Task: estimate the HISS result for RhPtNiAl3 (P3m1) (-3% (0001) biaxial strain).
Answer: density of states within about 0.2 eV of the Fermi energy 0.368 states/eV per atom

Q: What does HSE06 give for CsVOBrCl3 (P1)?
A: The mean atomic volume is 32 Å^3/atom.

Task: estimate the HSE06 result for hexagonal CrSi2.
Answer: mean atomic volume 11 Å^3/atom
When CrSi2 (P6222) is measured, the volume is 12.02 Å³/atom (diffraction).

Task: estimate the PBEsol result for InAl4P5 (I-4m2).
Answer: static dielectric constant ε_0 11